GeSi2N4 (Pm), +3% (001) biaxial strain by PBEsol -> a 7.991 Å, unit-cell parameter b 3.056 Å, c lattice constant 7.683 Å, density ρ 3.821 g/cm³, nearest-neighbor distance averaged over all atoms 1.770 Å, shortest Ge–neighbor distance in the first coordination shell 1.821 Å
InGaAlSb3 (P3m1) by PBEsol -> a 4.438 Å, c lattice constant 10.85 Å, density ρ 5.176 g/cm³, nearest-neighbor distance averaged over all atoms 2.683 Å, shortest Sb–neighbor distance in the first coordination shell 2.643 Å, distance from antimony to the furthest atom in its first coordination sphere 2.817 Å
Ti2IrPdSi4 (Pm) by PBEsol -> a 4.692 Å, unit-cell parameter b 3.771 Å, c lattice constant 6.412 Å, density ρ 7.419 g/cm³, nearest-neighbor distance averaged over all atoms 2.412 Å, lattice parameter β (conventional cell) 91.46 degrees
GeSi3 (C2), -1.5% biaxial strain in the (001) plane by PBEsol -> a 7.648 Å, unit-cell parameter b 6.623 Å, c lattice constant 7.797 Å, density ρ 3.030 g/cm³, nearest-neighbor distance averaged over all atoms 2.344 Å, shortest Ge–neighbor distance in the first coordination shell 2.368 Å
monoclinic ZrO2, [010] axis strained uniaxially by +2% by PBEsol -> a 5.081 Å, unit-cell parameter b 5.319 Å, c lattice constant 5.244 Å, density ρ 5.849 g/cm³, nearest-neighbor distance averaged over all atoms 2.089 Å, shortest O–neighbor distance in the first coordination shell 2.056 Å; vs expt.: ZrO2 (monoclinic (baddeleyite), P21/c): a = 5.145, b = 5.208 Å (on the paper's own axes); unstrained ZrO2 (baddeleyite, P21/c): density 5.7 g/cm³ (specific gravity)
Mg2Cd2S3Se (Cmmm), -2% (010) biaxial strain by PBE -> a 7.546 Å, unit-cell parameter b 11.08 Å, c lattice constant 3.771 Å, density ρ 4.726 g/cm³, nearest-neighbor distance averaged over all atoms 2.657 Å, shortest Cd–neighbor distance in the first coordination shell 2.667 Å
GaAl2 (Immm) by PBE -> a 2.925 Å, unit-cell parameter b 4.101 Å, c lattice constant 8.543 Å, density ρ 4.009 g/cm³, nearest-neighbor distance averaged over all atoms 2.835 Å
Mo2S2SeTe (P3m1) by PBE+D3(BJ) -> a 3.259 Å, c lattice constant 12.62 Å, density ρ 6.619 g/cm³, nearest-neighbor distance averaged over all atoms 2.499 Å
Nb3AlC2 (P63/mmc) by PBEsol -> a 3.097 Å, c lattice constant 19.06 Å, density ρ 6.916 g/cm³, nearest-neighbor distance averaged over all atoms 2.288 Å, shortest C–neighbor distance in the first coordination shell 2.163 Å, distance from carbon to the furthest atom in its first coordination sphere 2.220 Å
NbSi6C7 (R3m), +2% (0001) biaxial strain by r2SCAN -> a 3.176 Å, c lattice constant 54.18 Å, density ρ 3.637 g/cm³, nearest-neighbor distance averaged over all atoms 1.910 Å, shortest Si–neighbor distance in the first coordination shell 1.885 Å, distance from silicon to the furthest atom in its first coordination sphere 1.931 Å
KScZr2O6 (Pmm2), 12 GPa by PBEsol -> a 3.364 Å, unit-cell parameter b 7.778 Å, c lattice constant 4.889 Å, density ρ 4.705 g/cm³, nearest-neighbor distance averaged over all atoms 2.038 Å, shortest Zr–neighbor distance in the first coordination shell 1.932 Å
Cu8O3S (P-42m), [110] axis strained uniaxially by +2% by PBEsol -> a 4.329 Å, c lattice constant 8.974 Å, density ρ 5.816 g/cm³, nearest-neighbor distance averaged over all atoms 1.857 Å, shortest Cu–neighbor distance in the first coordination shell 1.828 Å, distance from copper to the furthest atom in its first coordination sphere 1.844 Å
RhNbO4 (I41md) by r2SCAN -> a 6.703 Å, c lattice constant 5.997 Å, density ρ 6.405 g/cm³, nearest-neighbor distance averaged over all atoms 1.963 Å
RhCo7 (C2/m), [001] axis strained uniaxially by -1% by PBEsol -> a 8.623 Å, unit-cell parameter b 5.005 Å, c lattice constant 4.260 Å, density ρ 9.853 g/cm³, nearest-neighbor distance averaged over all atoms 2.444 Å, shortest Co–neighbor distance in the first coordination shell 2.412 Å
PtNi2Cu4 (R3m), [0001] axis strained uniaxially by -1% by PBE -> a 2.622 Å, c lattice constant 43.42 Å, density ρ 10.92 g/cm³, nearest-neighbor distance averaged over all atoms 2.522 Å, shortest Cu–neighbor distance in the first coordination shell 2.496 Å, distance from copper to the furthest atom in its first coordination sphere 2.702 Å
Cr3Mn3Zn2C2 (P-4m2) by PBE -> a 3.879 Å, c lattice constant 7.722 Å, density ρ 6.798 g/cm³, nearest-neighbor distance averaged over all atoms 2.094 Å, shortest Mn–neighbor distance in the first coordination shell 1.929 Å, distance from manganese to the furthest atom in its first coordination sphere 1.939 Å
W2CO (P-6m2), 15 GPa by PBEsol -> a 2.831 Å, c lattice constant 5.895 Å, density ρ 16.06 g/cm³, nearest-neighbor distance averaged over all atoms 2.161 Å, average of the 6 shortest interatomic distances from the W site 2.203 Å
orthorhombic CaCl2 (Pnnm) by r2SCAN -> a 6.249 Å, unit-cell parameter b 6.489 Å, c lattice constant 4.155 Å, density ρ 2.188 g/cm³, nearest-neighbor distance averaged over all atoms 2.743 Å; vs expt.: a = 6.261, b = 6.429, c = 4.167 Å (298 K, X-ray powder diffraction, on the paper's own axes), density 2.16 g/cm³ (298 K)
Ir2Cu (I4/mcm), +1% (001) biaxial strain by PBEsol -> a 6.178 Å, c lattice constant 4.273 Å, density ρ 18.24 g/cm³, nearest-neighbor distance averaged over all atoms 2.395 Å, shortest Ir–neighbor distance in the first coordination shell 2.524 Å, distance from iridium to the furthest atom in its first coordination sphere 2.823 Å
TaNbTiN3 (P-6) by PBEsol -> a 5.139 Å, c lattice constant 2.849 Å, density ρ 9.268 g/cm³, nearest-neighbor distance averaged over all atoms 2.063 Å
ordered Hg0.5Zn0.5Te (P3m1), [0001] axis strained uniaxially by +1% by PBEsol -> a 4.423 Å, c lattice constant 7.399 Å, density ρ 6.905 g/cm³, nearest-neighbor distance averaged over all atoms 2.692 Å, shortest Hg–neighbor distance in the first coordination shell 2.792 Å, distance from mercury to the furthest atom in its first coordination sphere 2.804 Å
BiOF (R-3m), -1.2% biaxial strain in the (0001) plane by PBEsol -> a 3.918 Å, c lattice constant 20.44 Å, density ρ 8.945 g/cm³, nearest-neighbor distance averaged over all atoms 2.338 Å, shortest Bi–neighbor distance in the first coordination shell 2.263 Å, distance from bismuth to the furthest atom in its first coordination sphere 2.806 Å; vs expt.: unstrained BiOF (E0_1 type, P4/nmm): density 9.1 g/cm³
TaW2N3 (P-6m2), +2% biaxial strain in the (0001) plane by PBE -> a 2.957 Å, c lattice constant 8.554 Å, density ρ 15.14 g/cm³, nearest-neighbor distance averaged over all atoms 2.219 Å, shortest Ta–neighbor distance in the first coordination shell 2.240 Å, distance from tantalum to the furthest atom in its first coordination sphere 2.240 Å
PtSnV2Se8 (P3m1) by rev-vdW-DF2 -> a 3.647 Å, c lattice constant 23.00 Å, density ρ 6.564 g/cm³, nearest-neighbor distance averaged over all atoms 2.572 Å, shortest Se–neighbor distance in the first coordination shell 2.506 Å, distance from selenium to the furthest atom in its first coordination sphere 2.693 Å